* ZnCdCu4O6 in #25: HSE06 volume 11.1 Å³ per atom
* Mg3SSe2 in #71, -1% equibiaxial strain in (001): PET-OMat-S (machine-learned potential) volume 19.6 Å³ per atom
* Cs2CdZnF6 in Fm-3m: PET-MAD-S 1.6 (machine-learned potential) volume 16.3 Å³ per atom
* Sr6Ca2N4Se in R3m: r2SCAN+D3(BJ)-ATM volume 26.4 Å³ per atom
* Mo2Si in #162: r2SCAN volume 17.6 Å³ per atom
* BeCd4Se2Te3 in #8: vdW-DF3-opt1 volume 29.4 Å³ per atom
* Ti6Nb2VZn3 in #65: HSE06 volume 16.2 Å³ per atom
* Sc2Ni8AlIn in Immm: MACE-MPA-0 (machine-learned potential) volume 14.0 Å³ per atom
* BaHBrCl in #6, at p = 2 GPa: optB88-vdW volume 26.0 Å³ per atom
* InAl4N3As2 in #119: r2SCAN volume 15.1 Å³ per atom
* LaNiAs in #194: PBEsol+U volume 19.9 Å³ per atom
* BiAlO2S in #99: LDA volume 15.0 Å³ per atom
* MgCdO2 in #166: LDA+U volume 10.8 Å³ per atom
* SrCa2NAs in #123: PET-MAD-S 1.6+D3(BJ) (machine-learned potential) volume 22.6 Å³ per atom
* zinc-blende HgTe, -1.5% equibiaxial strain in (001): BEEF-vdW volume 37.9 Å³ per atom; vs experiment: unstrained HgTe (F-43m): volume 33.50 Å³/atom (diffraction)
* Ca5Se4Te in #87, -1% equibiaxial strain in (001): r2SCAN volume 27.0 Å³ per atom
* Ga6NP4As in R3: r2SCAN volume 18.8 Å³ per atom
* Ag2AuSbTe4 in #121: HSE06 volume 32.9 Å³ per atom
* Mg3HgS4 in #215, uniaxial strain ∥ [001]: -2.25%: PET-OMAD-S (machine-learned potential) volume 23.1 Å³ per atom
* BaAs3 in #12: PET-OMAD-S (machine-learned potential) volume 26.8 Å³ per atom
* Rh2B3 in P63/mmc: PBEsol volume 9.6 Å³ per atom
* Ti2Ru3RhAl2 in P4/mmm: r2SCAN+SOC volume 13.9 Å³ per atom
* Ca6Si2O in #225: SevenNet-l3i5 (machine-learned potential) volume 24.3 Å³ per atom
* Nb2CSTe in Cm: HSE06+D3(BJ) volume 16.4 Å³ per atom